Calculated properties

NaN3 (space group R-3m) by DD-PBE0 => calculated E_g (direct) 8.196 eV
zinc-blende GaSb (space group F-43m), +2.4% shear strain between [001] and [110] by HSE06 => calculated E_g (direct) 0.701 eV, elastic strain energy 2.347 meV/atom, τ 1.096 GPa [expt.: unstrained GaSb (zincblende, F-43m): band gap = 0.73 eV (300 K)]
ScAlCO (space group P63mc) by GW (G0W0 from HSE06) => calculated E_g (direct) 3.967 eV
Al3Ga2PAs4 (space group Imm2), at 2 GPa by HSE06 => calculated E_g (direct) 2.069 eV
monoclinic LiVF6 (space group C2/m), +2.4% uniaxial strain parallel to [001] by PBEsol => calculated E_g (direct) 3.110 eV
MgGaAlO4 (space group R3m) by AM05 => calculated E_g (direct) 3.142 eV
orthorhombic Al2B3N5 (space group Imm2), (001) in-plane biaxial strain of -2% by B1WC => calculated E_g (direct) 4.627 eV
wurtz-stannite Ag2CdSiS4, +2.4% equibiaxial strain in (010), other strain components zero by r²SCAN => calculated E_g (direct) 1.385 eV [expt.: unstrained Ag2CdSiS4 (Pmn21): band gap = 2.56 eV (powder, diffuse reflectance)]
rhombohedral Li7TaO6 (space group R3), +2.4% equibiaxial strain in (0001), other strain components zero by HSE06 => calculated E_g (direct) 5.831 eV
c-BAs, -1% uniaxial strain parallel to [001] by SCAN+rVV10 => calculated E_g (direct) 3.439 eV [expt.: unstrained BAs (zinc blende, F-43m): smallest direct gap = 4.12 eV (300 K, spectroscopic ellipsometry)]
monoclinic Ca6S5Se (space group C2/m), pressure: 2 GPa by HISS => calculated E_g (direct) 4.388 eV
PdO2 (space group P63mc), +0.5% biaxial strain in the (0001) plane by HSE06+D3(BJ) => calculated E_g (direct) 2.899 eV
orthorhombic ordered Hg0.6Zn0.4S (space group Imm2) by HSE06 => calculated E_g (direct) 1.256 eV
La3H3I2ClBr3 (space group Cm) by HSE06+D3(BJ) => calculated E_g (direct) 4.534 eV
tetragonal ordered BaS0.25Se0.75 (space group P4/mmm), lattice fixed to that of Sr4SSe3 by HSE06 => calculated E_g (direct) 2.427 eV
rhombohedral Sc2YAlO6 (space group R-3) by HSE06 => calculated E_g (direct) 6.298 eV